| Formula | Space group | Functional | Result | measured |
|---|---|---|---|---|
| monoclinic Ca₂H(BH₄)₃ | Cm | DFT (r2SCAN) | volume 9 Å³/atom | - |
| tetragonal Tl₄SnSe₃ | I4/mcm | HSE06+D3 | calculated band gap 0.0 eV | - |
| cubic HfPd₂Zn | Fm3̄m | DFT (r2SCAN) | magnetic moment 0.0 μB/atom | - |
| tetragonal Sr₂NiIrO₅ | P4/mmm | DFT (r2SCAN) | density 7.11 g/cm³; energy above competing phases 116 meV/atom; cohesive energy 5.14 eV/atom; states at Fermi level 0.37 per eV per atom | - |
| GdCu4In | F-43m | DFT (PBE) | density 9.04 g/cm³; cohesive energy 3.62 eV/atom; states at Fermi level 0.04 per eV per atom | - |
| monoclinic Be₂(SO₄)F₂ | C2 | DFT (r2SCAN) | density 2.64 g/cm³; energy above competing phases 4 meV/atom; cohesive energy 5.11 eV/atom | - |
| matlockite-type SrBrF | P4/nmm | hybrid DFT (HSE06) | volume 22 Å³/atom | - |
| tetragonal Ti₄VOs₂Cu | P4/mmm | DFT (r2SCAN) | formation energy -0.5 eV/atom | - |
| SrHg2Ge2 | I4/mmm | DFT (r2SCAN) | volume 25 Å³/atom | - |
| tetragonal TlAgMnTe₂ | I4̄m2 | r2SCAN+rVV10 | largest atomic moment 4.30 μB; magnetisation 0.00 T; lead of parallel spins over the best other order -87 meV per magnetic atom | - |
| tetragonal germanium(IV) sulfide (GeS₂) | I4̄2d | hybrid DFT (HSE06) | calculated band gap 3.7 eV | GeS2 (amorphous): optical gap = 3.15 eV |
| SrZr2SnS6 | Pmc21 | DFT (r2SCAN) | formation energy -1.7 eV/atom | - |
| hexagonal LaMgSnH | P6̄m2 | DFT (PBE) | magnetic moment 0.0 μB/atom | - |
| CeIrPb | P-62m | DFT (r2SCAN) | density 13.04 g/cm³; energy above competing phases 26 meV/atom; cohesive energy 5.32 eV/atom; states at Fermi level 0.84 per eV per atom | - |
| tetragonal Cu₃PdNbS₄ | P4̄2m | DFT (PBE) | density 5.15 g/cm³; energy above competing phases 112 meV/atom; cohesive energy 4.18 eV/atom | - |
| Cu2TaS4 | I-42m | r2SCAN+rVV10 | largest atomic moment 0.15 μB; magnetisation 0.00 T; size of the spin polarisation at Fermi level 0.0 %; lead of parallel spins over the best other order -3 meV per magnetic atom | - |
| AcThPSe3 | P21/m | hybrid DFT (HSE06) | calculated band gap 0.3 eV | - |
| monoclinic Li₂ReO₃ | C2/m | DFT (r2SCAN) | volume 9 Å³/atom | Li2ReO3 (R3c): volume = 8.79 Å³/atom (diffraction) |
| Fe2O3 | C2/m | r2SCAN+U | volume 11 Å³/atom | Fe2O3 (R-3c): volume = 10.06 Å³/atom (diffraction) |
| cubic Ba₂ScVO₆ | Fm3̄m | hybrid DFT (HSE06) | calculated band gap 2.7 eV | - |
| orthorhombic ZrNb₃B₅ | Cmcm | DFT (PBE) | formation energy -0.9 eV/atom | - |
| rhombohedral Fe₂CrVO₆ | R3 | DFT (r2SCAN) | magnetic moment 0.5 μB/atom | - |
| tetragonal LiTlO₂ | I4₁/amd | hybrid DFT (HSE06) | formation energy -1.1 eV/atom | - |
| trigonal NaCaGa₄As₄ | P3̄m1 | DFT (r2SCAN) | density 4.65 g/cm³; cohesive energy 3.19 eV/atom; states at Fermi level 0.245 per eV per atom | - |
| orthorhombic PaPt₂Ga | Pnma | DFT (r2SCAN) | calculated band gap 0.0 eV | - |
| trigonal TlSbO₃ | P3̄1m | r2SCAN+rVV10 | magnetic moment 0.0 μB/atom | - |
| Mg3B2N4 | I213 | hybrid DFT (HSE06) | calculated least direct gap 4.96 eV | - |
| monoclinic Rb₂K₂IrO₄ | C2/m | DFT (r2SCAN) | formation energy -1.4 eV/atom | - |
| monoclinic LiMn₃O₆ | Cm | r2SCAN+U | largest atomic moment 3.29 μB; magnetisation 1.21 T; lead of parallel spins over the best other order 2 meV per magnetic atom | - |
| tetragonal Cs₂CdIBr₃ | P4/nmm | DFT (r2SCAN) | volume 41 Å³/atom | - |
| tetragonal hexalithium disilicate (Li₆Si₂O₇) | P4̄2₁m | the RPA on the volume (on PBEsol's orbitals) | volume by the RPA 9.62 Å³ per atom | volume = 9.68 Å³/atom (diffraction) |
| tetragonal Sc₂Rh₅CuB₂ | P4/mmm | DFT (r2SCAN) | volume 14 Å³/atom | - |